DFT results

DFT (r2SCAN) run on MnO (#131) (remark: not the ground state) finished: D(E) averaged from about 0.2 eV below to about 0.2 eV above EF = 0.454 states/eV per atom, average Fermi velocity = 3.361 10⁵ m/s, electron spin polarization in an energy window around EF = 29.08 %, max. atomic spin moment ms = 3.478 μ_B; vs experiment: MnO (Fm-3m): ordered moment 4.79 μB (for Mn)
PET-OMat-S (machine-learned potential) run on Fe3Co10Pt (#156), (0001) plane strained biaxially by +2% finished: mean atomic volume = 11.7 A^3/atom
r2SCAN+rVV10 run on Bi2OSeTe (R3m) finished: theoretical band gap = 0.89 eV
HSE06@PBE run on Al5GaN6 (#157) finished: theoretical lowest direct bandgap = 5.132 eV
DFT (PBE) run on AsNbSe4 (#65) finished: DOS at EF = 0.264 states/eV per atom
DFT (PBE) run on SrCa2Ni3O6 (#65) finished: density = 5.021 g/cc, average nearest-neighbor distance ⟨dNN⟩ = 2.059 Å, lattice constant a = 5.391 Å, cell length b = 16.17 Å, c = 3.337 Å, average Ni-site bond length (4 nearest neighbors) = 1.907 Å
HSE06@PBE run on MgCdZn2S4 (#6), +3% (001) biaxial strain, out-of-plane dimension fixed finished: theoretical lowest direct bandgap = 2.683 eV
DFT (PBE) run on La10Ge3Si3 (P-62m) finished: theoretical band gap = 0.00 eV
LAK run on B1 ZrN finished: bulk modulus B = 251 GPa; vs experiment: bulk modulus 216 GPa (single crystal, from measured single-crystal elastic constants)
DFT (PBE) run on cubic perovskite GeTiO3 (remark: without LO-TO splitting) finished: ω_max(Γ) = 543 1/cm
DFT (PBEsol) run on trirutile MgTa2O6, uniaxial strain ∥ [001]: -0.8% finished: mean atomic volume = 11.4 A^3/atom; vs experiment: unstrained MgTa2O6 (P42/mnm): volume 11.38 Å³/atom (diffraction)
LAK run on In5P4As (#119) finished: mean atomic volume = 27.3 A^3/atom
PET-MAD-S 1.6 (machine-learned potential) run on SnGe3 (#156), under +4.5% shear between [1-100] and [11-20] finished: strain energy per atom = 4.754 meV per atom, shear component of the stress tensor = 1.361 GPa
DFT (PBEsol) run on LiOH (#160), uniaxial strain ∥ [0001]: -1.5% (remark: without LO-TO splitting) finished: ω_max(Γ) = 3537 1/cm; vs experiment: unstrained LiOH (P4/nmm): highest zone-centre phonon 3678 cm⁻¹ (powder, infrared absorption)
vdW-DF-cx run on NiCuAl4 (#123) (remark: doubtful: it includes the strain energy of another functional's geometry) finished: heat of formation = -0.16 eV atom⁻¹
DFT (r2SCAN) run on TaW2Nb (#216) finished: mean atomic volume = 16.8 A^3/atom
PET-MAD-S 1.6 (machine-learned potential) run on ZrTiO4 (#65) finished: mean atomic volume = 11.6 A^3/atom
LAK run on Ti3NbCo12 (#65), external pressure of 10 GPa finished: D(E) averaged from about 0.4 eV below to about 0.4 eV above EF = 0.827 states/eV per atom
DFT (PBE) run on ReSTe (#216) (remark: doubtful: the gap is so narrow that the bands may be crossed or inverted) finished: theoretical lowest direct bandgap = 0.674 eV
r2SCAN+D3(BJ) run on ZrSnS2Se2 (Cm) finished: lattice constant a = 13.61 Å, cell length b = 3.728 Å, c = 6.533 Å, density = 4.837 g/cc, average nearest-neighbor distance ⟨dNN⟩ = 2.601 Å, conventional-cell β = 116.5 °
DFT (PBEsol) run on cubic perovskite RbZnF3, (110) plane strained biaxially by +2% (remark: without LO-TO splitting) finished: ω_max(Γ) = 371 1/cm
HSE06@PBE run on PtSe2, two-dimensional crystal, uniaxial strain of +4% in the sheet plane, transverse to the shortest primitive vector finished: theoretical band gap = 1.69 eV
GLLB-SC run on rutile SnO2, (110) plane strained biaxially by +1.5% finished: theoretical lowest direct bandgap = 2.737 eV; vs experiment: SnO2 (P42/mnm): band gap 3.5 eV (n-type electrode)
DFT-LDA run on NaTl-type LiCd finished: D(E) averaged from about 0.2 eV below to about 0.2 eV above EF = 0.307 states/eV per atom, average Fermi velocity = 10.71 10⁵ m/s
PET-MAD-S 1.6 (machine-learned potential) run on SnPb2Ge3 (#119), uniaxial strain ∥ [100]: +3% finished: strain energy per atom = 4.782 meV per atom, longitudinal stress in uniaxial tension (+) or compression (−) = 1.715 GPa
DFT (PBEsol) run on Sr2NbWO6 (#83), external pressure of 4 GPa finished: D(E) averaged from about 0.2 eV below to about 0.2 eV above EF = 0.240 states/eV per atom
PET-MAD-S 1.6 (machine-learned potential) run on Cd5S4Se (#44), uniaxial strain ∥ [001]: +2.4% finished: mean atomic volume = 26.1 A^3/atom
WC run on HfSnSe4, two-dimensional crystal finished: heat of formation = -0.81 eV atom⁻¹
DFT (r2SCAN) run on kyanite (Al2SiO5) finished: mean atomic volume = 9.2 A^3/atom; vs experiment: volume 9.19 Å³/atom (diffraction)
DFT (PBE) run on Pb2HgSeTe2 (#164) finished: density = 8.351 g/cc, average nearest-neighbor distance ⟨dNN⟩ = 3.108 Å, lattice constant a = 4.479 Å, c = 10.86 Å, average Hg-site bond length (6 nearest neighbors) = 3.099 Å
DFT (PBE) run on CaCu2ZrSn2 (#160) finished: density = 6.293 g/cc, average nearest-neighbor distance ⟨dNN⟩ = 2.700 Å, lattice constant a = 4.479 Å, c = 22.59 Å, average Cu-site bond length (8 nearest neighbors) = 2.771 Å
PBE0@PBE run on Ge2CO2, two-dimensional crystal finished: EA = 4.94 eV